Calculated properties

Tersoff (force field) gives B4 zinc oxide (-1% uniaxial strain along [0001]) a volume of 11.8 Å³/atom. When unstrained ZnO (P63mc) is measured, the volume is 11.80 Å³/atom (diffraction).